Simulation summary

crystal, space group, lab value, theory, remark, mean atomic volume [Å^3/atom]
triclinic Hf2NbWC3, P-1, -, DFT (PBEsol), -, 12.7
cubic Pd12AlCd3, Im-3m, -, mBEEF, -, 15.4
orthorhombic Cs2PtBi2, Cmcm, -, HSE06 hybrid DFT, -, 42.6
Zr3Co2Au, P4/mmm, -, EAM (force field), -, 17.9
rhombohedral RbNdS2, R-3m, "volume 29.06 Å³/atom (293 K, diffraction)", r2SCAN meta-GGA, -, 29.3
trigonal Mg4Rh2Ag3, P-3m1, -, r2SCAN meta-GGA, -, 16.2
hexagonal BaAlGaO4, P63, -, DFT (PBEsol), -, 15.2
monoclinic Ru4Bi7Pb, Cm, -, HISS, -, 23.3
cubic Ti3Mn4Cr, Im-3m, -, DFT (PBEsol), -, 12.1
BaIn2Po4, I422, -, PET-MAD-S 1.6 (machine-learned potential), -, 40.4
tetragonal EuFe2P2, I4/mmm, -, r2SCAN meta-GGA, doubtful: it relaxed to a cell whose proportions differ from the given one's by over 8%, 16.4
Cr2CO, Cmcm, -, DFT (PBEsol), "doubtful: the cells may be in different spin or electronic states, so their differences needn't come from the stated change", 8.7